LC-ωPBE gives tetragonal Ga2Te2Se [I41md] (remark: doubtful: the cell is unstable against strain in DFT) a GH of 12.45 GPa, a VRH Young's modulus of 32.38 GPa, a C11 of 75.51 GPa, a C12 of 14.07 GPa, a C13 of 8.06 GPa and a C33 of 42.70 GPa.
LDA gives Pd3Zn2Al [Cmmm] (on the lattice of Cu3Zn2Al) a calculated bandgap energy of 0.00 eV.
PBEsol gives Si2CGe [P-4m2] (-1.5% uniaxial strain along [100]) a cell volume per atom of 14.9 Å3/atom.
HISS gives monoclinic InGa2BPN3 [Cm] an electron effective mass m* of 0.26 m0.
PBEsol+U predicts that tetragonal GdSc4 [I4/mmm] has a magnetization M of 0.00 μ_B/atom.
PBEsol+DMFT predicts that tetragonal TaFePtPd [I-4m2] ((001) in-plane biaxial strain of +1%) has a largest long-lived d-shell local moment in the paramagnetic state of 1.907 Bohr magnetons, a largest instantaneous d-shell magnetic moment of 2.368 Bohr magnetons and a mass enhancement factor of 3.552.
HSE06 predicts that tetragonal Pd5SiAs [P4/mmm] has a mean density of states in a window of roughly ±0.2 eV centred on EF of 0.356 states/eV per atom.
MS-B86bl gives TeO3 [R-3c] (-4.5% biaxial strain in the (11-20) plane, other dimensions held) a calculated bandgap energy of 1.93 eV. Measurements on unstrained TeO3 (VF3-type rhombohedral (phase I, beta-TeO3), R-3c) find a band gap of 3.25 eV (powder).
r2SCAN+SOC gives monoclinic InGa2AlSb4 [C2/m] a mean density of states in a window of roughly ±0.2 eV centred on EF of 0.469 states/eV per atom.
HSE06 gives Sc2AlGaN4 [C2/m] (+2.4% biaxial strain in the (001) plane) a calculated Eg^dir of 2.632 eV.
HSE06 gives tetragonal Zn3S2Se [P-4m2] a calculated Eg^dir of 2.872 eV.
HSE06 gives YCO [C2/m] a crystallographic density Dx of 4.582 g/cm^3, a nearest-neighbor distance averaged over all atoms of 1.906 angstrom, a cell length a of 6.647 angstrom, a b of 3.680 angstrom, a lattice parameter c of 6.977 angstrom and a β (conventional cell) of 96.68 °.
PBEsol+DMFT predicts that trigonal MoHf2C3 [P3m1] has a calculated bandgap energy of 0.00 eV.
PBEsol gives Nb2WMo [Fm-3m] a lowest ω_opt(Γ) (< 0 if imaginary) of 178.6 cm-1, a total EPC strength λ of 0.264 and an electron mean free path (EMFP) at 300 K of 16.75 nm.
PBEsol predicts that hexagonal Ta5Zn [P-62m] has a crystallographic density Dx of 15.44 g/cm^3, a nearest-neighbor distance averaged over all atoms of 2.882 angstrom, a cell length a of 4.997 angstrom, a lattice parameter c of 4.824 angstrom and an average Ta-site bond length (12 nearest neighbors) of 2.908 angstrom.
evGW0@r2SCAN predicts that monoclinic MgV2O6 [C2/m] (-3.6% axial strain along [100] at fixed cross-section) (remark: doubtful: a label or description may not fit the structure that was computed) has a calculated bandgap energy of 5.49 eV.
r2SCAN+D3(BJ) predicts that trigonal SnReS3Se [P3m1] has a calculated bandgap energy of 0.00 eV.
SevenNet-0 (machine-learned potential) gives C49-TiSi2 (+2% equibiaxial strain in (100), other strain components zero) a lowest ω_opt(Γ) (< 0 if imaginary) of 111.4 cm-1.
PBEsol gives monoclinic Rb4H2O2BrCl [Pm] a cell volume per atom of 24.6 Å3/atom.
PBEsol gives orthorhombic HfNbN2 [Pmma] a mean density of states in a window of roughly ±0.2 eV centred on EF of 0.430 states/eV per atom, a GH of 169.2 GPa, a VRH Young's modulus of 428.4 GPa, a Poisson's ratio (Hill) of 0.266, a speed of sound (longitudinal, polycrystalline) of 6.826 km/s and a transverse elastic wave velocity in the polycrystal of 3.855 km/s.
LDA predicts that monoclinic MgCd3S2TeSe [Cm] (remark: doubtful: it includes the strain energy of another functional's geometry) has a formation energy of -0.70 eV per atom.
r2SCAN gives In2STe2 [Imm2] a crystallographic density Dx of 5.046 g/cm^3, a nearest-neighbor distance averaged over all atoms of 2.582 angstrom, a cell length a of 4.394 angstrom, a b of 12.79 angstrom, a lattice parameter c of 6.052 angstrom and an average In-site bond length (first coordination sphere) of 2.421 angstrom.
WC gives tetragonal InAuCu2Sn8 [I4/mmm] a mean density of states in a window of roughly ±0.4 eV centred on EF of 0.446 states/eV per atom.
GLLB-SC gives triclinic Zn6S2TeSe3 [P1] (+1.5% axial strain along [001] at fixed cross-section) a calculated bandgap energy of 2.26 eV.
SOGGA predicts that tetragonal Ni2HfGe2 [I4/mmm] (remark: doubtful: it includes the strain energy of another functional's geometry) has a formation energy of -0.58 eV per atom.
rSCAN gives tetragonal MgLaZn2Cd [I-4m2] a mean density of states in a window of roughly ±0.2 eV centred on EF of 0.770 states/eV per atom.
PBEsol predicts that hexagonal SrHgSn [P63mc] (uniaxially strained by +1% along [0001]) has a cell volume per atom of 28.1 Å3/atom.
HSEsol+SOC predicts that hexagonal La2GaAl2Ge [P-6m2] has a calculated bandgap energy of 0.00 eV.
rev-vdW-DF2+SOC gives cubic BaSrNi2O6 [Fm-3m] (remark: doubtful: it includes the strain energy of another functional's geometry) a mixing enthalpy with respect to Pm-3m SrNiO3 and Pm-3m BaNiO3 of 5.746 meV/atom.
optB86b-vdW gives orthorhombic Sr2Ru4Si3Ge [Amm2] (at p = 10 GPa) a mean density of states in a window of roughly ±0.2 eV centred on EF of 0.365 states/eV per atom.
LDA gives orthorhombic ZnSn2O5 [Cmcm] a calculated bandgap energy of 0.95 eV.
PET-OMat-S (machine-learned potential) gives In2Al4N5P [P3m1] a formation energy of -0.69 eV per atom.